Simulation summary

ZrPN3 [Amm2] (on the lattice of TiPN3) was studied in HSE06 hybrid DFT, where its computed band gap equals 1.8 eV. RbK5I6 [C2/m] was studied in r2SCAN meta-GGA, where its computed band gap equals 4.6 eV. Within DFT (PBEsol), Zn$_{3}$SSe$_{2}$ [Cmc2$_{1}$, No. 36] is found to have a computed band gap of 1.6 eV. Within HSE06@PBE, BiSbAs$_{2}$O$_{8}$ [Pm, No. 6] is found to have a computed band gap of 4.4 eV. α-silicon nitride (+2% biaxial strain in the (0001) plane) was studied in r2SCAN0, where its computed band gap equals 6.9 eV. In experiments on unstrained Si3N4 (P31c), the optical gap is 5.6 eV (powder, diffuse reflectance edge). Within MS2, GaAlPBi [Pmm2, No. 25] is found to have a computed band gap of 0.0 eV. Within DFT (PBE), ZnWO3 [C2/m] (remark: doubtful: the gap is so narrow that the bands may be crossed or inverted) is found to have a computed band gap of 0.1 eV. Within SCAN, cubic perovskite YAlO3 [Pm-3m] (at 2.5 GPa) is found to have a computed band gap of 3.4 eV. Within HSE06 hybrid DFT, a sheet of molybdenum disulfide (MoS$_{2}$) is found to have a computed band gap of 2.4 eV. Within PBE+D3(BJ), w-boron nitride (+1.5% biaxial strain in the (0001) plane, other dimensions held) is found to have a computed band gap of 5.3 eV. Experimentally, unstrained BN (hexagonal, P63/mmc) has a band gap of 6.4 eV (approximate). Within DFT (PBEsol), AlGaSc$_{4}$As$_{6}$ [P3m1, No. 156] (on the lattice of In4GaAlAs6) is found to have a computed band gap of 0.9 eV. Cr$_{2}$CuK$_{3}$O$_{8}$ [P$\bar{3}$m1, No. 164] (on the lattice of K3NaCr2O8) was studied in HSE06 hybrid DFT, where its computed band gap equals 2.4 eV.